## WSn$_{3}$S$_{5}$Se$_{3}$ (Cm), W$_{\mathrm{Sn}}^{×}$ (next to 5 S and 1 Se), 24-atom simulation cell, with respect to the elemental phases
r2SCAN+SOC results
remark: doubtful: it includes the strain energy of another functional's geometry
formation energy E$_{f}$: -0.57 eV

## TaMo$_{3}$Se$_{6}$Te$_{2}$ (P$\bar{6}$m2)
r2SCAN results
density of states within about 0.4 eV of the Fermi energy: 0.263 states/eV per atom

## intermetallic Ba$_{2}$AuSn$_{3}$ (Fmmm), Pd$_{\mathrm{Au}}$, 1/4 substitution
PET-OMAD-S (machine-learned potential) results
ΔE$_{sub}$: -0.14 eV

## Na4AuCoO5 (Cmcm), neutral Au vacancy, 44-atom cell
HSE06 results
remark: doubtful
computed largest spacing between adjacent energy levels near the Fermi level: 0.908 eV

## GdCr$_{2}$Si$_{2}$ (gadolinium chromium silicide) (I4/mmm), (100) slab, slab thickness = 5.7 Å
mBEEF results
remark: doubtful
workfunction: 4.07 eV

## HfZrTi$_{2}$S$_{4}$Se$_{4}$ (C2/m)
vdW-DF2 results
bulk elastic modulus: 31 GPa

## Zr$_{2}$PtGe (zirconium platinum germanide) (P2$_{1}$/m), (010) slab, slab thickness = 7.8 Å
LDA results
workfunction: 4.10 eV

## intermetallic La$_{5}$Ag$_{4}$Zn (P4/mmm)
r2SCAN results
density of states within about 0.4 eV of the Fermi energy: 0.951 states/eV per atom

## La$_{4}$GeP$_{2}$Se (P2/m), V$_{\mathrm{La}}^{×}$ (next to 2 Ge, 3 P and 1 Se), 32-site supercell
r2SCAN results
density of states within about 0.4 eV of the Fermi energy: 0.428 states/eV per atom

## CdInSbS (R3m), Ag$_{\mathrm{Cd}}$, 1/7 substitution
r2SCAN results
lattice constant a: 4.393 Å
c-axis length: 21.59 Å
average distance from the dopant site to its 4 nearest neighbors: 2.690 Å
volumetric strain based on volume per atom: -1.286 %

## Cu$_{2}$CoSiO$_{5}$ (C2/m), Cr$_{\mathrm{Co}}$, 1/4 substitution
r2SCAN+rVV10 results
remark: doubtful: it includes the strain energy of another functional's geometry
ΔE$_{sub}$: -2.23 eV

## Bi$_{2}$Si$_{3}$O$_{9}$ (P6$_{3}$/m), Co$_{\mathrm{Bi}}$, 1/4 substitution
HSE06 results
computed occupied-unoccupied gap: 2.535 eV
net spin magnetic moment per cell: 4 μ_B
maximum atom-resolved spin moment: 3.090 μ_B

## Ca$_{3}$Hf$_{2}$TaN$_{6}$ (calcium hafnium tantalum nitride) (C2/m), Zr$_{\mathrm{Hf}}$, 1/6 substitution
r2SCAN+SOC results
density of states within about 0.4 eV of the Fermi energy: 0.158 states/eV per atom

## intermetallic LaAgGa$_{6}$ (P4/mmm), V$_{\mathrm{Ag}}^{×}$, 32-atom simulation cell, with respect to the elemental phases
r2SCAN-L results
remark: doubtful: it includes the strain energy of another functional's geometry
formation energy E$_{f}$: 0.07 eV

## HgTeSe$_{2}$ (C2/m), Hg$_{\mathrm{Te}}^{×}$, 36-atom simulation cell, with respect to the elemental phases
optB88-vdW results
formation energy E$_{f}$: -0.09 eV

## (010)-oriented intermetallic TiMo$_{3}$ surface (Cmmm), slab thickness = 11.2 Å
LDA results
workfunction: 4.96 eV

## Ru2CoNi2Al5 (P4/mmm), Fe substituting for Ru, 1 in 8
GAM results
remark: doubtful: it includes the strain energy of another functional's geometry
ΔE$_{sub}$: 1.01 eV

## intermetallic Pt$_{5}$Cu$_{7}$ (C2/m)
MEAM (force field) results
remark: without LO-TO splitting
maximum zone-center phonon frequency (no LO-TO splitting): 200 cm-1

## Hg$_{3}$Se$_{2}$Te (Cc), As$_{\mathrm{Te}}$, 1/6 substitution
HSE06 results
remark: doubtful: it includes the strain energy of another functional's geometry
ΔE$_{sub}$: 1.40 eV

## BaSr3Ni2Bi2O12 (P-4m2)
vdW-DF2 results
remark: doubtful: it includes the strain energy of another functional's geometry
enthalpy of formation: -1.90 eV/atom

## (110)-oriented intermetallic Ta$_{8}$Nb surface (I4/mmm), slab thickness = 20.9 Å
r2SCAN+SOC results
density of states within about 0.2 eV of the Fermi energy: 1.332 states/eV per atom

## SrCa$_{3}$Hf$_{4}$O$_{12}$ (strontium calcium hafnium oxide) (Pm), S$_{\mathrm{O}}$ (site 4 of 8), 1/24 substitution
DSH results
computed largest spacing between adjacent energy levels near the Fermi level: 6.510 eV
computed occupied-unoccupied gap: 6.510 eV

## ordered In$_{0.8}$Ga$_{0.2}$As (I$\bar{4}$m2)
PBEsol results
remark: without LO-TO splitting
maximum zone-center phonon frequency (no LO-TO splitting): 241 cm-1
observed: In0.8Ga0.2As (alloy, F-43m): highest zone-centre phonon = 250 cm⁻¹ (far-infrared reflectivity)

## intermetallic La$_{6}$ZnIn (I4/mmm)
HSE06 results
computed energy gap: 0.00 eV